DFT results

Formula, Symmetry, System, Theory, Formation energy [eV/atom], measured
CrTa3N6, "Ia-3, cubic", -, DFT (r2SCAN), -1.2, -
Ti5SiSb2, "I4/mcm, tetragonal", -, DFT (r2SCAN), -0.7, -
MoCo3Ni3, "P4mm, tetragonal", -, DFT (r2SCAN), 0.0, -
MgVO2, "I41/amd, tetragonal", -, r2SCAN+U, -2.6, -
MgBO2F, "Pbca, orthorhombic", -, DFT (r2SCAN), -3.1, -
AlSnAsO4, P1, -, r2SCAN+rVV10, -2.1, -
SmBe2ScS5, P-4m2, -, r2SCAN+rVV10, -1.5, -
LiScMg2Cr4Si4, P4mm, -, DFT (r2SCAN), -0.2, -
MgSc2S4, "Imma, orthorhombic", -, DFT (r2SCAN), -2.0, -
ZnTe, "P42/mnm, tetragonal", -, r2SCAN+rVV10, -0.5, "ZnTe (F-43m): formation enthalpy = -119.2 kJ/mol, or -0.6177 eV/atom (experimental value from handbooks)"
SrC2, "Cmcm, orthorhombic", -, DFT (r2SCAN), 0.0, "SrC2 (tetragonal, I4/mmm): formation enthalpy = -84.5 kJ/mol (298 K)"
Au3SeF, "R3m, rhombohedral", -, r2SCAN+rVV10, -0.2, -
CdGa2O2, P21/c, -, r2SCAN+rVV10, -1.4, -
SrZn2MoN4, "Ama2, orthorhombic", -, DFT (r2SCAN), -0.6, -
Ti2TaC, "P21/m, monoclinic", -, DFT (r2SCAN), -0.5, -
CoP, "P63/mmc, hexagonal", -, r2SCAN+rVV10, -0.4, CoP (Pnma): formation enthalpy = -35 kcal/mol (298 K)
InNbO3, "Pca21, orthorhombic", spin-restricted, DFT (r2SCAN), -2.3, -
TcAg2Zn, "P2/m, monoclinic", -, DFT (r2SCAN), 0.0, -
MnGeBO5, "Cmme, orthorhombic", -, r2SCAN+U, -2.1, -
Y5AsP3, Cm, -, DFT (r2SCAN), -1.6, -
Cr2Cu5Ga3, "P4/nmm, tetragonal", -, DFT (r2SCAN), -0.1, -
FeB-type ThSi, -, -, DFT (r2SCAN), -0.7, "formation enthalpy = -128 kJ/mol (orthorhombic, 298 K)"
Zn3Sb2P4, P21, -, r2SCAN+rVV10, -0.2, -
W9Si, "P4/mmm, tetragonal", -, DFT (r2SCAN), 0.1, -